Ag5Pb2O6 (silver lead oxide) [No. 162] by DFT-PBE => a-axis lattice constant 6.056 angstrom, lattice constant c 6.503 angstrom; vs lab value: a = 5.932, c = 6.41 Å (hexagonal layered, Kagome silver layers, powder, diffraction)
SiO2 [P6322], neutral O vacancy (site 1 of 2), 36-atom cell, Si-rich by PET-OMat-S (machine-learned potential) => defect formation enthalpy ΔHf 0.86 eV